| compound | space group | system | method | remark | E_form [eV/atom] | observed |
|---|---|---|---|---|---|---|
| TiPd4AuZn2 | R-3m, #166 | - | GGA-PBE | - | -0.47 | - |
| Zn5HgTe6 | P3m1, #156 | - | MACE-MPA-0 (machine-learned potential) | - | -0.44 | - |
| ordered In0.5Al0.5O | P4/mmm, #123 | - | LDA | doubtful: it includes the strain energy of another functional's geometry | -1.74 | - |
| L12 Cu3Pd | Pm-3m, #221 | - | SevenNet-l3i5 (machine-learned potential) | - | -0.11 | - |
| Sr2Ti2P2OF2 | I4/mmm | - | SevenNet-0 (machine-learned potential) | - | -2.42 | - |
| ordered ZnS0.5Se0.5 | P3m1, #156 | - | GGA-PBEsol | - | -0.72 | - |
| Al5GaAs6 | P31m | - | r²SCAN | - | -0.60 | - |
| ScTlTe2 | I4/mcm, #140 | - | PET-MAD-S 1.6 (machine-learned potential) | - | -0.96 | - |
| MnFe3N | P4/mmm, #123 | - | GGA-PBEsol | doubtful | -0.11 | - |
| TaW4Mo3 | Cmmm, #65 | - | SCAN | doubtful: it includes the strain energy of another functional's geometry | -0.04 | - |
| LaYO3 | P3m1 | - | GGA-PBEsol | - | -3.52 | - |
| NaHTeO4 | P2_1/c, #14 | - | GGA-PBE | - | -1.10 | - |
| Fe2CoPtNi4 | Pmmm | - | SevenNet-0 (machine-learned potential) | - | -0.04 | - |
| ZnCd3Se2Te2 | P3m1 | - | SCAN | doubtful: it includes the strain energy of another functional's geometry | -0.53 | - |
| KAgO | R3m, #160 | - | MACE-MPA-0 (machine-learned potential) | - | -0.56 | - |
| CuInS2 | R-3m, #166 | - | r²SCAN | - | -0.47 | CuInS2 (I-42d): formation enthalpy -222 kJ/mol (give or take 0.034, from 902 to 1,110 K, by Knudsen-cell mass spectrometry) |
| VNb3P4 | Pmm2, #25 | - | LDA | doubtful: it includes the strain energy of another functional's geometry | -1.02 | - |
| ordered In0.5Ga0.5Te | R3m, #160 | - | PBEsol+D3(BJ) | - | -0.22 | - |
| GeSi5 | P3m1 | - | GGA-PBE | - | 0.01 | - |
| ordered PbS0.5Se0.5 | P4/nmm, #129 | - | rVV10 | - | -0.63 | - |
| ZrSSe | - | isolated sheet | revTPSS | - | -1.50 | - |
| CSi5 | P3m1, #156 | - | PET-OMat-S (machine-learned potential) | - | 0.25 | - |
| MoAs | I4_1md, #109 | - | revPBE | doubtful: it includes the strain energy of another functional's geometry | -0.13 | - |
| ordered TiIn0.25Al0.75 | Cmmm, #65 | - | optB88-vdW | doubtful: it includes the strain energy of another functional's geometry | -0.33 | - |